Calculated properties

## barium digermanide (P-3m1, No. 164), in the unit cell of BaSi2
LDA results
DOS within ~0.2 eV of E_F: 0.136 states/eV per atom

## tetragonal barium peroxide (I4/mmm, No. 139)
DSH results
calculated bandgap: 5.5 eV

## C1 Sc3 Zn1 (Pm-3m, No. 221)
HSE06 results
DOS within ~0.2 eV of E_F: 0.884 states/eV per atom

## Cu2AlInSe4 (I-4)
HSE06 results
remark: doubtful: it includes the strain energy of another functional's geometry
E_mix (ref. CuInSe2 and CuAlSe2, both I-42d): 2.042 meV atom⁻¹

## Br8 Hf1 Zr3 (R3m, No. 160), in the unit cell of HfZr3Cl8
HSE06+D3 results
calculated direct band gap: 0.934 eV

## Br6 Cs1 Li1 Sn1 (P312, No. 149)
r2SCAN results
calculated bandgap: 2.4 eV

## Ba1 K2 Mo2 O8 (R-3m, No. 166)
r2SCAN+D3(BJ)-ATM results
remark: doubtful
hole effective mass m_h* harmonically averaged over directions: 4.288 m₀

## Ga1 In1 O8 W2 (Imm2, No. 44), at 4.5 GPa
PBEsol results
lowest ω_opt(Γ) (< 0 if imaginary): 82.90 cm⁻¹

## HfAgCuIn (F-43m)
SCAN results
cell volume per atom: 17 Å³/atom

## CaLi2SiSTe3 (Cm)
r2SCAN results
density ρ: 3.851 g/cm³
⟨d_NN⟩: 2.445 angstrom
unit cell dimension a: 8.699 angstrom
b-axis length: 10.13 angstrom
unit-cell edge length c: 6.318 angstrom
β (conventional cell): 129.7 °

## Al2BP2As (I-4m2), +2% uniaxial strain along [100]
PBEsol+D3(BJ) results
cell volume per atom: 18 Å³/atom

## C1 N1 Ta1 V1 (Imm2, No. 44)
PBEsol+DMFT results
largest paramagnetic-state d-shell local moment at long times: 0.270 μB
max. d-shell μ_inst: 1.747 μB
quasiparticle mass enhancement factor m*/m_b: 1.215

## Cd4 S1 Te3 (P3m1, No. 156)
r2SCAN results
lowest ω_opt(Γ) (< 0 if imaginary): 23.84 cm⁻¹
direction-averaged lattice contribution to the thermal conductivity at 300 K: 3.389 W m⁻¹ K⁻¹
lattice thermal conductivity κ_⊥ (normal to c) at 300 K: 3.503 W m⁻¹ K⁻¹
c-axis κ_lat at 300 K: 3.161 W m⁻¹ K⁻¹
isotopically pure lattice thermal conductivity κ_pure at 300 K, averaged over x, y and z: 3.427 W m⁻¹ K⁻¹

## body-centered cubic ruthenium
PBEsol+DMFT results
largest paramagnetic-state d-shell local moment at long times: 0.368 μB
max. d-shell μ_inst: 1.650 μB
quasiparticle mass enhancement factor m*/m_b: 1.462

## Cu1 S6 Y3 (P-1, No. 2)
r2SCAN results
remark: doubtful: the gap is so narrow that the bands may be inverted
effective mass of electrons: 1.17 m₀

## copper(III) fluoride (C2/m, No. 12), biaxially strained by -2.4% in the (001) plane
r2SCAN+rVV10 results
largest local spin magnetic moment μ_spin: 1.206 μB
E(ε) − E(0): 6.839 meV atom⁻¹
mean in-plane stress σ_∥ (positive = tensile): -3.963 GPa

## ZrNi6Al (P4/mmm), at 8 GPa
EAM (force field) results
remark: without LO-TO splitting
maximum zone-center phonon frequency (no LO-TO splitting): 357 cm⁻¹

## Au1 Hf3 Ru2 (P4/mmm, No. 123), in the unit cell of Hf3Ru2Cu
r2SCAN results
DOS within ~0.2 eV of E_F: 0.410 states/eV per atom

## ditantalum hydride (I41/amd, No. 141)
SG4 results
formation energy per atom: -0.1 eV atom⁻¹
observed: Ta2H (phase not stated): formation enthalpy -32.6 kJ/mol (single crystal, 298 K)

## Hf2 In1 Ta1 (P4/mmm, No. 123)
PBEsol results
⟨ρλ⟩ (orientational average): 10.89 10⁻¹⁶ Ω m²
bulk resistivity × MFP, basal plane: 8.935 10⁻¹⁶ Ω m²
(ρλ)_c: 19.37 10⁻¹⁶ Ω m²
Hill-averaged Poisson ratio: 0.324

## Au1 Sn2 (R-3m, No. 166)
HSE06 results
remark: doubtful
cell volume per atom: 25 Å³/atom
observed: Au1 Sn2 (Pbca): volume 23.88 Å³/atom (diffraction)

## Li1 Pb1 Pt1 Y1 (F-43m, No. 216)
PET-OMat-S+D3(BJ) (machine-learned potential) results
Hill-averaged shear modulus G_H: 47.85 GPa
modulus of elasticity (Hill average): 122.3 GPa
C11: 130.8 GPa
C12: 72.29 GPa
C44: 66.53 GPa
Hill-averaged Poisson ratio: 0.278

## Hg2 I6 Li1 Na1 (Cm, No. 8)
r2SCAN+SOC results
cell volume per atom: 38 Å³/atom

## Mo3 O12 W1 (Cm, No. 8), biaxially strained by -1.2% in the (001) plane
PET-MAD-S 1.6 (machine-learned potential) results
E(ε) − E(0): 2.213 meV atom⁻¹
mean in-plane stress σ_∥ (positive = tensile): -2.201 GPa